Compound & Space group & System & Functional & Remark & Result & experimental value \\
\hline
ZrWC & P4$_2$/mcm, no. 132 & - & r2SCAN+rVV10 & - & density of electronic states g(E) within roughly 0.4 eV on either side of the Fermi level 0.441 states/eV per atom & - \\
Cd$_3$Zn$_3$S$_5$Se & P3m1, no. 156 & uniaxial strain ∥ [11$\bar{2}$0]: +3% & HSE06@PBE & - & calculated E$_g$ 2.13 eV & - \\
orthorhombic iron diselenide & - & - & GGA-PBEsol & without LO-TO splitting & highest optical phonon frequency at Γ 327 1/cm & - \\
SnSi$_5$C$_6$ & P3m1, no. 156 & biaxial ε$_∥$ = +2.25%, (0001) plane & PET-OMat-S (machine-learned potential) & - & strain energy per atom 16.06 meV atom⁻¹; mean in-plane stress σ$_∥$ (positive = tensile) 9.608 GPa & - \\
LaYAl2O6 & R32 & +2% biaxial strain in the (0001) plane & GGA-PBE & - & lattice parameter a 5.470 Å; lattice parameter c 12.88 Å; density ρ 5.638 g/cm^3; mean NN distance 2.027 Å; shortest La–neighbor distance in the first coordination shell 2.428 Å; d$_{max}$ from La to its first coordination shell 2.428 Å & - \\
MgCdZn$_2$S$_4$ & P3m1, no. 156 & biaxial ε$_∥$ = -0.75%, (0001) plane & r²SCAN & - & out-of-plane strain normal to (0001) 0.542 % & - \\
O$_6$Pb$_2$SSe & Pm & - & GGA-PBEsol & - & electron effective mass m* 0.56 m₀ & - \\
Mo2AlN3 & Immm & at 8 GPa & LDA & - & density of electronic states g(E) within roughly 0.2 eV on either side of the Fermi level 0.284 states/eV per atom & - \\
ZrHf$_2$S$_4$Se$_2$ & P3m1, no. 156 & biaxial ε$_∥$ = -0.5%, (0001) plane & PBE+D3(BJ) & - & out-of-plane strain normal to (0001) 0.199 % & - \\
tantalum metal & Fm$\bar{3}$m, no. 225 & - & PW91 & - & density of electronic states g(E) within roughly 0.2 eV on either side of the Fermi level 1.239 states/eV per atom; Fermi velocity averaged over the Fermi surface 5.541 10⁵ m/s & - \\
Zr4Mo5Mn3 & P63/mmc & - & GGA-PBE & - & largest single-site spin moment (m$_{max}$) 1.460 Bohr magnetons & - \\
ordered Zr$_{0.5}$Ti$_{0.5}$N & P4/mmm, no. 123 & +3% [001] uniaxial strain, lateral dimensions fixed & GGA-PBE & - & mean NN distance 2.228 Å; shortest Ti–neighbor distance in the first coordination shell 2.228 Å; d$_{max}$ from Ti to its first coordination shell 2.286 Å & - \\
Al3PAs2 & I-4m2 & - & LDA & - & calculated smallest direct gap 1.730 eV & - \\
TiNbAlC & P$\bar{3}$m1, no. 164 & uniaxial strain ∥ [1$\bar{1}$00]: +1.2% & LDA & doubtful: the k-mesh, or the interpolation on it, may be too coarse & density of electronic states g(E) within roughly 0.2 eV on either side of the Fermi level 0.302 states/eV per atom & - \\
cobalt(IV) oxide & - & sheet, uniaxial strain ε$_{yy}$ = +1.6%, y in-plane and ⊥ shortest lattice vector & WC & - & magnetization M 0.33 μB per atom & - \\
TlGaSeTe & P-3m1 & - & PBE+D3(BJ) & - & density of electronic states g(E) within roughly 0.2 eV on either side of the Fermi level 0.117 states/eV per atom & - \\
Hf$_3$SnO$_8$ & P$\bar{4}$m2, no. 115 & 2 GPa & GGA-PBEsol & doubtful & harmonic average of the effective mass of holes over crystal directions 1.589 m₀ & - \\
β-tin(IV) nitride & - & - & GGA-PBE & - & average volume per atom 17.2 A^3/atom & - \\
LiRhPtBi & F-43m & on the lattice of LiRhCuBi & GGA-PBE & - & density of electronic states g(E) within roughly 0.2 eV on either side of the Fermi level 0.886 states/eV per atom; Fermi velocity averaged over the Fermi surface 2.803 10⁵ m/s & - \\
Pb$_2$SnS$_2$Te & I4mm, no. 107 & - & PET-OMAD-S (machine-learned potential) & - & average volume per atom 28.9 A^3/atom & - \\
InGa$_2$Al$_3$Sb$_6$ & P31m, no. 157 & - & GGA-PBE & - & elastic tensor component C$_{33}$ 97.56 GPa; elastic tensor component C$_{44}$ 21.42 GPa; VRH Poisson's ratio 0.255; empirically estimated Vickers hardness 4.024 GPa; polycrystalline longitudinal sound velocity 4.134 km s⁻¹; transverse elastic wave velocity in the polycrystal 2.370 km s⁻¹ & - \\
HfZrTi2S8 & P3m1 & - & PET-MAD-S 1.6+D3(BJ) (machine-learned potential) & - & G$_H$ 26.85 GPa; Hill-averaged Young's modulus 66.17 GPa; elastic tensor component C$_{11}$ 139.5 GPa; elastic tensor component C$_{12}$ 27.07 GPa; elastic tensor component C$_{13}$ 11.76 GPa; elastic tensor component C$_{33}$ 46.09 GPa & - \\
PbSi$_2$Ge$_3$ & Cm, no. 8 & - & PET-OMAD-S (machine-learned potential) & - & G$_H$ 29.73 GPa; Hill-averaged Young's modulus 76.48 GPa; VRH Poisson's ratio 0.286; polycrystalline longitudinal sound velocity 4.252 km s⁻¹; transverse elastic wave velocity in the polycrystal 2.326 km s⁻¹; Debye characteristic temperature from elastic data 266.8 K & - \\
ordered Mg$_{0.5}$Zn$_{0.5}$O & Pmc2$_1$, no. 26 & - & PET-MAD-S 1.6 (machine-learned potential) & - & average volume per atom 11.8 A^3/atom & - \\
GeSb2S4 & - & sheet, -0.5% biaxial strain in its plane & GGA-PBEsol & doubtful & electron affinity 4.89 eV & - \\
SrAu$_2$O$_4$ & I4$_1$/a, no. 88 & - & GGA-PBE & doubtful: it includes the strain energy of another functional's geometry & formation energy from the elements -1.12 eV/atom & - \\
Cd$_2$ZnS$_3$ & I$\bar{4}$m2, no. 119 & uniaxial strain ∥ [100]: +1% & GGA-PBEsol & - & calculated smallest direct gap 1.207 eV & - \\
ordered Zr$_{0.5}$Ti$_{0.5}$Si$_2$ & Amm2, no. 38 & - & SevenNet-0 (machine-learned potential) & - & average volume per atom 15.7 A^3/atom & - \\
C15 ZrZn$_2$ & Fd$\bar{3}$m, no. 227 & - & MACE-MPA-0 (machine-learned potential) & - & average volume per atom 16.7 A^3/atom & volume 16.86 Å³/atom (diffraction) \\
BaAl$_2$ZrO$_6$ & R32, no. 155 & - & r2SCAN+D3(BJ)-ATM & - & electron effective mass m* 1.59 m₀ & - \\
bcc Sn & Im-3m & at 0.5 GPa & GGA-PBE & - & average volume per atom 27.3 A^3/atom & Sn (I41/amd) at ambient pressure: volume 27.05 Å³/atom (diffraction) \\
ordered Hf$_{0.5}$Zr$_{0.5}$S$_2$ & - & sheet, +2.4% uniaxial strain along the shortest lattice vector & GGA-PBE & - & softest optical mode frequency at q = 0 (negative if unstable) 51.66 1/cm & - \\